Computed values

- PdCoOS in R3m: DFT-PBE atomic volume 13 A^3/atom
- vacancy-ordered double perovskite Rb2TeCl6 in Fm-3m, -3.6% biaxial strain in the (001) plane, other dimensions held: DFT-PBE (remark: without LO-TO splitting) ω_max(Γ) 286 1/cm [expt.: unstrained Rb2TeCl6 (Fm-3m): highest zone-centre phonon 300 cm⁻¹ (powder, Raman)]
- lithium bismuthate in R3̄: MACE-MPA-0 (machine-learned potential) elastic stiffness c11 149.6 GPa, elastic stiffness c12 69.42 GPa, elastic stiffness c13 13.40 GPa, elastic stiffness c33 71.80 GPa, elastic stiffness c44 0.65 GPa
- Mo3Ru4NiB2 in P4/mbm: DFT-PBE formation energy from the elements -0.1 eV/atom